ZnSiO₃ (zinc metasilicate) (R3c) | r2SCAN+D3(BJ)-ATM | volume 8.3 Å³ per atom [measured: ZnSiO3 (C2/c): volume = 11.05 Å³/atom (diffraction)]
RuPt₂Cd (P4/mmm) | PET-OMAD-S (machine-learned potential) | volume 15.4 Å³ per atom